According to PBE+D3(BJ), ordered PtSe₁.₅Te₀.₅ (P-3m1) (biaxially strained by +1% in the (0001) plane) has a density of states within about 0.4 eV of the Fermi level of 0.319 states/eV per atom, an energy relative to the unstrained cell of 2.222 meV/atom and a mean in-plane stress, positive in tension of 1.772 GPa.
At the PET-MAD-S 1.6 (machine-learned potential) level, ordered In₀.₅GaAl₀.₅Se₃ (R3) (biaxially strained by +0.8% in the (0001) plane) shows an energy relative to the unstrained cell of 1.295 meV/atom and a mean in-plane stress, positive in tension of 1.146 GPa.
According to DFT (PBEsol), TaTi₃ (Fm-3m) has a density of states within about 0.2 eV of the Fermi level of 2.117 states/eV per atom, a mean Fermi velocity of 2.638 10⁵ m/s and a largest spin moment on one atom of 0.000 μB.
According to revPBE, cubic HfO2 (Fm-3m) has a volume of 11.0 Å³ per atom. As measured, it has a volume of 11.15 Å³/atom (diffraction).
According to DFT (PBE), ordered Mg₀.₅Cd₀.₅S (P3m1) (at 2 GPa) has a calculated band gap of 2.20 eV.
At the PBE+U level, CsFeNiF5 (Imma) shows a formation energy of -2.58 eV per atom.
At the r2SCAN+rVV10 level, ordered LiCl₀.₈Br₀.₂ (I4/mmm) (at 4 GPa) shows a volume of 15.7 Å³ per atom.
According to optB86b-vdW+U, VSe (Cmcm) has a largest spin moment on one atom of 2.605 μB.